According to GFN1-xTB (tight binding), wurtzite CSi (-3% [0001] uniaxial strain) has a volume of 11 Å³ per atom. In the lab, unstrained CSi (P63mc) shows a volume of 10.34 Å³/atom (diffraction).

At the LDA+U level, Al3Cl4O4V (space group Fmm2, No. 42) shows a net magnetization of 0.2 μB/atom.

At the r²SCAN level, L12 TaRh3 (space group Pm-3m) (+2.4% uniaxial strain along [001], other dimensions held) shows a DOS near E_F (about ±0.2 eV) of 0.510 states/eV per atom, a mean Fermi velocity ⟨v_F⟩ of 5.397 10⁵ m/s, a strain energy per atom of 11.27 meV per atom and an applied uniaxial stress (σ > 0 for tension) of 10.16 GPa.

At the HSEsol level, Ge3P4 (space group P-43m, No. 215) shows a calculated E_g of 0.7 eV.

According to PET-OMat-S (machine-learned potential), HfMoNiSi2 (space group I-4m2, No. 119) (same cell size and shape as HfCoNiSi2) (remark: without LO-TO splitting) has a maximum zone-center phonon frequency (no LO-TO splitting) of 657 cm-1.

According to HSE, Ir3In (space group Pm-3m) (on the lattice of Pt3In) (remark: without LO-TO splitting) has a maximum zone-center phonon frequency (no LO-TO splitting) of 182 cm-1.

At the HSE level, CuNbO3 (space group C2/m) (+1% biaxial strain in the (001) plane) shows a unit-cell parameter a of 9.658 Å, a unit-cell parameter b of 8.634 Å, a lattice constant c of 6.849 Å, a density ρ of 4.759 g cm⁻³, a mean nearest-neighbor separation of 1.839 Å and a shortest Nb–neighbor distance in the first coordination shell of 1.771 Å. In experiments on CuNbO3 (C2/m), a = 9.499, b = 8.439, c = 6.768 Å (powder X-ray diffraction, on the paper's own axes).

At the PBEsol+DMFT level, Ir2Mn (space group Cmmm, No. 65) (+2.4% [010] uniaxial strain) shows a largest paramagnetic-state d-shell local moment at long times of 2.708 μB and a max. instantaneous d moment of 3.157 μB.

At the HSE level, CuNbRu (space group I4mm, No. 107) shows a DOS near E_F (about ±0.2 eV) of 0.319 states/eV per atom and a mean Fermi velocity ⟨v_F⟩ of 2.748 10⁵ m/s.

According to HSE, HfMg2Pt4ScSr2 (space group C222, No. 21) has a DOS near E_F (about ±0.2 eV) of 0.395 states/eV per atom.

According to DFT-LDA, BaCaBiBr (space group R-3m) has a calculated E_g of 2.2 eV.

According to r²SCAN, CoInSi (space group P2_1/m, No. 11) (+1% isotropic strain within the (010) plane) has a lowest optical phonon frequency at Γ (imaginary shown as negative) of 108.9 cm-1.

According to GGA-PBEsol, AlVPd2 (space group P4/mmm) has a DOS near E_F (about ±0.2 eV) of 0.873 states/eV per atom, a mean Fermi velocity ⟨v_F⟩ of 3.263 10⁵ m/s, a polycrystalline shear modulus in the Voigt-Reuss-Hill approximation of 80.69 GPa, a VRH Young's modulus of 212.6 GPa, a C11 of 305.1 GPa and a C12 of 105.8 GPa.

At the GGA-PBEsol level, SnSi7 (space group R3) (+1.5% biaxial strain in the (0001) plane) shows a volume of 20 Å³ per atom.

According to GGA-PBEsol, Pd5Mg (space group P-62m) (on the lattice of Pd5Zn) has an intraband plasma frequency ω_p (isotropic average) of 4.043 eV, a free-carrier plasma energy in the ab plane of 4.214 eV, a c-axis Drude plasma frequency of 3.675 eV, an orientation-averaged ρλ product of 11.35 10⁻¹⁶ Ω m², a ρλ figure of merit for basal-plane transport of 10.69 10⁻¹⁶ Ω m² and a ρ_0 × λ (∥ c) of 12.94 10⁻¹⁶ Ω m².

At the HISS level, GeS2 (space group Pnnm, No. 58) shows a volume of 22 Å³ per atom. In the lab, GeS2 (I-42d) shows a volume of 22.88 Å³/atom (diffraction).

According to r²SCAN, Cu2KNaSe2 (space group P-3m1, No. 164) (-1% isotropic strain within the (0001) plane) has a strain energy per atom of 2.168 meV per atom and an avg. in-plane stress (+ = tension) of -1.612 GPa.

According to HISS, Ta2Tl (space group I4/mmm, No. 139) (remark: without LO-TO splitting) has a maximum zone-center phonon frequency (no LO-TO splitting) of 162 cm-1.

At the GGA-PBEsol level, GaN (space group R3m, No. 160) shows a calculated E_g of 1.8 eV. Experimentally, GaN (wurtzite, P63mc) has a band gap of 3.4 eV (optical).

According to HSE, GaMgPd4Zn2 (space group P4/mmm, No. 123) has a lowest optical phonon frequency at Γ (imaginary shown as negative) of 92.91 cm-1.

At the r²SCAN level, Cs3FH2 (space group Immm, No. 71) shows an ε(0) of 9.

At the optB88-vdW level, ScAgGa (space group P-6m2) shows a DOS near E_F (about ±0.2 eV) of 0.752 states/eV per atom and a mean Fermi velocity ⟨v_F⟩ of 4.046 10⁵ m/s.

According to GGA-PBEsol, Ca2ClFAt2 (space group P-4m2) (remark: doubtful: it includes the strain energy of another functional's geometry) has a mixing energy relative to CaFAt and CaClAt in the P4/nmm structure of 98.84 meV per atom.

At the vdW-DF2 level, Ca4GeSe5 (space group I4, No. 79) shows an enthalpy of formation of -1.8 eV/atom.

According to r2SCAN+D3(BJ), K2HfTeO6 (space group Fm-3m) (remark: without LO-TO splitting) has a maximum zone-center phonon frequency (no LO-TO splitting) of 861 cm-1.

According to GGA-PBEsol, Zr2NbSi2 (space group P4/mbm) has a C33 of 241.1 GPa, a C44 of 129.3 GPa, a Poisson's ratio (Hill) of 0.222, a speed of sound (longitudinal, polycrystalline) of 6.994 km/s, a polycrystalline transverse sound velocity of 4.183 km/s and a Debye temperature from elastic wave velocities of 532.6 K.

According to GGA-PBEsol, BaPbSr2Te4 (space group P2/m, No. 10) has an enthalpy of formation of -1.4 eV/atom.

According to HSE, AlNb2O8Ti (space group C222, No. 21) (remark: doubtful: the run may have ended in a false, metastable or unconverged electronic or spin state) has a calculated E_g of 0.0 eV.

According to r²SCAN, AsIn4NP2 (space group P-4m2, No. 115) has an enthalpy of formation of -0.2 eV/atom.

According to GGA-PBEsol, Ba2TlSbO6 (space group I4/m) has a direction-averaged hole mass m_h (harmonic mean) of 1.405 m₀.

According to r2SCAN+D4, AlAs (+2% isotropic strain within the (111) plane) has a volume of 23 Å³ per atom. In experiments on unstrained AlAs (F-43m), the volume is 22.67 Å³/atom (diffraction).

According to HSE06+D3, P2SSe2 (space group R-3m) (on the lattice of As2SSe2) has a mean nearest-neighbor separation of 2.545 Å and a ⟨d⟩ from the P site to its 6 NNs of 2.566 Å.